Formula & Symmetry & Functional & Result & experiment \\
\hline
Tl$_4$Dy$_3$ScS$_8$ & R$\bar{3}$m, No. 166 & r2SCAN+rVV10 shifted to the HSE06 gap & refractive index perpendicular to the c axis at 589 nm 2.79; n$_c$(589 nm) 2.91 & - \\
manganese(III) sulfate & R$\bar{3}$, No. 148 & r2SCAN+U shifted to the HSE06 gap & refractive index perpendicular to the c axis at 589 nm 1.64; n$_c$(589 nm) 1.26 & - \\
Ba2TeCl2 & P-3m1 & r2SCAN+rVV10 shifted to the HSE06 gap & refractive index perpendicular to the c axis at 589 nm 2.07; n$_c$(589 nm) 2.04 & - \\
KInSnCl$_6$ & P312, No. 149 & r2SCAN+rVV10 shifted to the HSE06 gap & refractive index perpendicular to the c axis at 589 nm 1.88; n$_c$(589 nm) 1.83 & - \\
C$_{44}$H$_{26}$ & P$\bar{1}$, No. 2 & r2SCAN+rVV10 shifted to the HSE06 gap & refractive index at 589 nm in a direction 28° from the a axis 1.69; index of refraction at 28° to the b-axis for a wavelength of 589 nm 2.32; n at 589 nm along the indicatrix axis 50° from the crystallographic c axis 3.08 & - \\
TbVO$_2$(SeO$_3$)$_2$ & P2$_1$/m, No. 11 & r2SCAN shifted to the HSE06 gap & n at 589 nm along the indicatrix axis 32° from the crystallographic c axis 2.11; refractive index at 589 nm in a direction 33° from the a axis 2.13; refractive index at 589 nm for light polarized along b 2.52 & - \\
Ra$_2$BiI & R$\bar{3}$m, No. 166 & r2SCAN+rVV10 shifted to the HSE06 gap & refractive index perpendicular to the c axis at 589 nm 2.95; n$_c$(589 nm) 2.99 & - \\
RbSbSeO6 & P312 & r2SCAN shifted to the HSE06 gap & refractive index perpendicular to the c axis at 589 nm 1.79; n$_c$(589 nm) 1.71 & - \\
NdTm$_3$S$_6$ & P2$_1$/m, No. 11 & r2SCAN shifted to the HSE06 gap & refractive index at 589 nm in a direction 9° from the a axis 2.64; refractive index at 589 nm for light polarized along b 2.67; refractive index at 589 nm for light polarized nearly perpendicular to the ab plane 2.68 & - \\
BaW2O6(TeO3) & Pnma & r2SCAN shifted to the HSE06 gap & a-axis refractive index at 589 nm 2.11; refractive index at 589 nm for light polarized along b 2.23; n$_c$(589 nm) 2.10 & - \\
FeBO3 & P63/mmc & r2SCAN+U shifted to the HSE06 gap & refractive index perpendicular to the c axis at 589 nm 2.00; n$_c$(589 nm) 1.96 & FeBO3 (R-3c): refractive index = 2.101 (single crystal, at 1150 nm, in the basal plane, spectroscopic ellipsometry), refractive index = 2.022 (single crystal, at 1150 nm, along c, spectroscopic ellipsometry) \\
C$_6$H$_6$NO$_6$P & P2$_1$, No. 4 & r2SCAN+rVV10 shifted to the HSE06 gap & n at 589 nm along the indicatrix axis 51° from the crystallographic c axis 1.62; refractive index at 589 nm in a direction 37° from the a axis 1.91; refractive index at 589 nm for light polarized along b 1.92 & - \\
K3VO3Se & P21/m & r2SCAN shifted to the HSE06 gap & n at 589 nm along the indicatrix axis 46° from the crystallographic c axis 1.84; refractive index at 589 nm for light polarized along b 1.85; refractive index at 589 nm in a direction 31° from the a axis 2.00 & - \\
K2PbUS4 & P2/m & r2SCAN+rVV10 shifted to the HSE06 gap & refractive index at 589 nm for light polarized nearly perpendicular to the ab plane 2.19; refractive index at 589 nm in a direction 5° from the a axis 2.42; refractive index at 589 nm for light polarized along b 2.46 & - \\
C6H14AgClN2O4 & P21/m & r2SCAN+rVV10 shifted to the HSE06 gap & n at 589 nm along the indicatrix axis 27° from the crystallographic c axis 1.67; refractive index at 589 nm for light polarized along b 1.67; refractive index at 589 nm in a direction 44° from the a axis 1.68 & - \\
MnPtTiO$_6$ & P$\bar{3}$1c, No. 163 & r2SCAN+U shifted to the HSE06 gap & refractive index perpendicular to the c axis at 589 nm 3.31; n$_c$(589 nm) 3.39 & - \\
Ba2CrSnO6 & I4/mmm & r2SCAN+U shifted to the HSE06 gap & refractive index perpendicular to the c axis at 589 nm 2.39; n$_c$(589 nm) 2.16 & - \\
Sr$_2$HfMoO$_6$ & P2$_1$/c, No. 14 & r2SCAN+U shifted to the HSE06 gap & refractive index at 589 nm in a direction 45° from the a axis 1.81; refractive index at 589 nm for light polarized nearly perpendicular to the ab plane 1.93; index of refraction at 45° to the b-axis for a wavelength of 589 nm 2.26 & - \\
Ni2Mo3O8 & P63mc & r2SCAN+U shifted to the HSE06 gap & refractive index perpendicular to the c axis at 589 nm 3.01; n$_c$(589 nm) 2.41 & - \\
hexalithium uranate & R$\bar{3}$m, No. 166 & r2SCAN shifted to the HSE06 gap + SOC & refractive index perpendicular to the c axis at 589 nm 1.82; n$_c$(589 nm) 1.74 & - \\
Cs3InS3 & C2/m & r2SCAN+rVV10 shifted to the HSE06 gap & n at 589 nm along the indicatrix axis 35° from the crystallographic c axis 1.97; refractive index at 589 nm for light polarized along b 2.03; refractive index at 589 nm in a direction 48° from the a axis 2.06 & - \\
ZnAl4O7 & C2/c & r2SCAN shifted to the HSE06 gap & refractive index at 589 nm in a direction 22° from the a axis 1.64; refractive index at 589 nm for light polarized along b 1.64; n at 589 nm along the indicatrix axis 41° from the crystallographic c axis 1.67 & - \\
Na$_4$ZnPd$_3$O$_8$ & C2/m, No. 12 & r2SCAN shifted to the HSE06 gap & n at 589 nm along the indicatrix axis 21° from the crystallographic c axis 2.37; refractive index at 589 nm for light polarized along b 2.70; refractive index at 589 nm in a direction 53° from the a axis 3.39 & - \\
LiC$_3$O$_3$N$_3$H$_3$Cl & R3m, No. 160 & r2SCAN+rVV10 shifted to the HSE06 gap & refractive index perpendicular to the c axis at 589 nm 1.77; n$_c$(589 nm) 1.46 & - \\
RbKPtC$_2$ & P3m1, No. 156 & r2SCAN shifted to the HSE06 gap & refractive index perpendicular to the c axis at 589 nm 2.04; n$_c$(589 nm) 4.37 & - \\
ordered CrSeBr$_{0.5}$Cl$_{0.5}$ & Pmm2, No. 25 & r2SCAN+rVV10 shifted to the HSE06 gap & a-axis refractive index at 589 nm 3.08; refractive index at 589 nm for light polarized along b 1.77; n$_c$(589 nm) 2.78 & - \\
Ba$_2$AlWO$_6$ & I4/mmm, No. 139 & r2SCAN+U shifted to the HSE06 gap & refractive index perpendicular to the c axis at 589 nm 2.26; n$_c$(589 nm) 2.31 & - \\
Cs3RhO3 & Cmcm & r2SCAN+rVV10 shifted to the HSE06 gap & a-axis refractive index at 589 nm 2.06; refractive index at 589 nm for light polarized along b 2.02; n$_c$(589 nm) 1.91 & - \\
Cu$_2$PdF$_6$ & C2/c, No. 15 & r2SCAN shifted to the HSE06 gap & n at 589 nm along the indicatrix axis 19° from the crystallographic c axis 1.70; refractive index at 589 nm for light polarized along b 1.93; refractive index at 589 nm in a direction 31° from the a axis 2.04 & - \\
RbLiThSe$_3$ & Cmcm, No. 63 & r2SCAN+rVV10 shifted to the HSE06 gap & a-axis refractive index at 589 nm 2.52; refractive index at 589 nm for light polarized along b 2.29; n$_c$(589 nm) 2.45 & - \\
Bi$_7$Fe$_3$Ti$_3$O$_{21}$ & Cm, No. 8 & r2SCAN+U shifted to the HSE06 gap & refractive index at 589 nm normal to the bc plane 2.39; n$_c$(589 nm) 2.45; refractive index at 589 nm for light polarized along b 2.47 & - \\
BaCaSn & Pnma, No. 62 & r2SCAN shifted to the HSE06 gap & a-axis refractive index at 589 nm 3.42; refractive index at 589 nm for light polarized along b 3.42; n$_c$(589 nm) 3.87 & - \\